TiNbSi4 (F222) (-2.4% uniaxial strain along [010]) was studied in DFT (r2SCAN), where its unit-cell parameter a equals 4.806 Å, its length of lattice vector b equals 8.120 Å, its c-axis length equals 8.610 Å, its crystal density equals 5.004 g/cm3, its mean nearest-neighbour distance equals 2.541 Å and its smallest first-neighbour distance of niobium equals 2.582 Å.
Within r²SCAN+D3(BJ), C₄H₅N₃O₂ (#1) is found to have a length of lattice vector b of 5.653 Å, a c-axis length of 6.062 Å, a crystal density of 1.624 g/cm3, a mean nearest-neighbour distance of 1.170 Å and a distance from N to its farthest first-shell neighbor of 1.456 Å. When C4H5N3O2 (P1) is measured, a = 3.898, b = 5.723, c = 6.267 Å (single crystal, 104.8 K, single-crystal X-ray diffraction, on the paper's own axes).
Within hybrid DFT (HSE06), Fe3GeO4 (I-42m) (at 3 GPa) (remark: not the ground state) is found to have a N(E) within ~0.2 eV of EF of 0.150 states/eV per atom, a spin polarisation in the vicinity of the Fermi level of -100 % and a largest atomic spin magnetic moment of 3.759 μB.
titanium selenide (Ti₃Se₅) (#15) (uniaxial [010] strain of +2.4%) was studied in GFN1-xTB (tight binding), where its N(E) within ~0.4 eV of EF equals 2.430 states/eV per atom.